Simulation summary

| Formula | Symmetry | System | Functional | Remark | Result | experiment |
|---|---|---|---|---|---|---|
| NbMn | R-3m | (10-10)-oriented surface, 5.2 Å slab | PBE | doubtful | work function 4.3 eV | - |
| CsCl-type CsBr | Pm-3m | - | r²SCAN | - | mean electronic relative permittivity 2.864; long-wavelength refractive index (mean over directions) 1.692; birefringence (extraordinary less ordinary index) 0.000 | electronic permittivity 2.83, refractive index 1.67 (infrared optical material) |
| L12 CeAl3 | - | (1 1 1)-oriented surface, 9.9 Å slab | r²SCAN | - | work function 3.4 eV | - |
| Ba2LaNbO6 | C2/m | La-site Sr, substitution level 1/4 | vdW-DF | - | net spin moment of the cell 0.962 μB; largest spin moment on one atom 0.075 μB | - |
| VNbS4 | Cmmm | (0 1 0)-oriented surface, 4.1 Å slab | PBEsol | - | work function 5.5 eV | - |
| TiBr3 | R-3 | sheet, 1-layer slab | LDA | - | work function 5.3 eV | - |
| stishovite (SiO2) | P42/mnm | (100) surface, 8.4 Å film | PBEsol | - | mean distance to the nearest neighbour 1.743 Å; distance between the film's outermost nuclei 8.126 Å; shortest distance between two atoms 1.701 Å | - |
| ZrHfS2Se2 | P-3m1 | Cl substituting for S, 1 in 8 | PBE+D3(BJ) | doubtful | net spin moment of the cell 0.350 μB; largest spin moment on one atom 0.059 μB | - |
| rocksalt ThN | Fm-3m | - | PBEsol | - | density of states within about 0.2 eV of the Fermi level 0.471 states/eV per atom; mean Fermi velocity 7.290 10⁵ m/s | - |
| In | - | (001) film, about 13 Å thick, with palladium in place of the outermost indium | PBE | doubtful | density of states within about 0.2 eV of the Fermi level 0.458 states/eV per atom | - |
| Ge3Si5 | Cm | neutral Ge-on-Si antisite (site 1 of 5), 32-atom cell, Si-rich | PBEsol | - | formation energy 0.0 eV | - |
| SnSi3 | P2/m | Si-site P (next to 2 Si and 2 Sn), x_P = 16.7% | r²SCAN | - | lattice constant a 5.486 Å; lattice constant b 4.051 Å; lattice constant c 8.264 Å; mean distance from the doped site to its 4 nearest neighbours 2.477 Å; change in volume per atom -1.455 % | - |
| BaPb3S2O10 | Cm | - | PBE | - | hole mass (harmonic mean over directions) 2.579 m_e; energy of mixing from Pb2SO5 and Ba2SO5 in the C2/m structure -30.74 meV/atom | - |
| Mg4CdCuO6 | P2/m | N substituting for O (site 1 of 4), 4.17% N | LDA | - | theoretical widest gap near the Fermi level 1.694 eV; theoretical gap between filled and empty levels 0.000 eV | - |
| wurtzite ZnO | P63mc | (10-10) surface, 8.5 Å film | PBEsol | - | electron affinity 4.8 eV | electron affinity 4.6 eV (single crystal, (10-10) face, sputtered and annealed, extrapolated to time zero after annealing, ARUPS) |
| CuCrS2 | R3m | (11-20)-oriented surface, 3.5 Å slab | r²SCAN | - | largest spin moment on one atom 3.177 μB | - |
| Ga5AlAs6 | R3 | neutral As vacancy (site 4 of 4), 48-atom cell, from the pure elements | PBEsol | doubtful: it includes the strain energy of another functional's geometry | formation energy 3.3 eV | - |
| Al2BAs3 | P3m1 | (11-20)-oriented surface, 3.8 Å slab | HSE06 | - | electron affinity 3.6 eV | - |
| Hf2CuAl3 | Cm | (010) surface, 4.3 Å film | PBE | - | work function 4.5 eV | - |
| Ca2AgSi | - | (010) film, about 8 Å thick (on the ordered crystal's own axes), with Cd for the outermost Ag | LDA | - | density of states within about 0.2 eV of the Fermi level 0.608 states/eV per atom | - |
| InScAl2O6 | P21/c | (0 0 1)-oriented surface, 5.1 Å slab | PBEsol0 | - | ionization potential 8.0 eV | - |
| InGaNAs | R3m | (11-20) surface, 7.2 Å film | PBEsol | - | mean distance to the nearest neighbour 2.155 Å; distance between the film's outermost nuclei 6.857 Å; shortest distance between two atoms 1.913 Å | - |
| Sc6InN7 | C2/m | neutral Sc vacancy (site 3 of 3), 42-atom cell, from the pure elements | PBEsol | - | formation energy 9.6 eV | - |
| L12 NiPt3 | - | - | MEAM (force field) | - | volume 14 Å³ per atom | - |
| AgZn3 | P-6m2 | (11-20) surface, 7.2 Å film | MACE-MPA-0 (machine-learned potential) | - | surface energy 0.8 J/m² | - |
| Cs2MgCdBr6 | P-3m1 | (10-10)-oriented surface, 6.6 Å slab | LDA | doubtful: it includes the strain energy of another functional's geometry | surface energy 0.1 J/m² | - |
| NiAg3 | Pm-3m | - | PBE | doubtful | density of states within about 0.2 eV of the Fermi level 0.519 states/eV per atom | - |
| HfTiGe2Si2 | C2 | - | PET-OMat-S (machine-learned potential) | - | shear modulus (Hill average) 83.42 GPa; Young's modulus (Hill average) 203.8 GPa | - |
| SrPt2 | Fd-3m | - | PET-OMat-S (machine-learned potential) | - | formation energy -0.9 eV per atom | - |
| Ba2Si | Fm-3m | (1 1 1)-oriented surface, 13.9 Å slab | PBEsol | - | electron affinity 1.8 eV | - |
| CaC2-type BaO2 | - | Ba-site Na, substitution level 1/8 | vdW-DF2 | - | theoretical widest gap near the Fermi level 2.581 eV; theoretical gap between filled and empty levels 0.000 eV | - |
| half-Heusler MgCuBi | - | neutral Mg vacancy, supercell size: 24 atoms, reference: pure elements | PBEsol | - | formation energy 0.8 eV | - |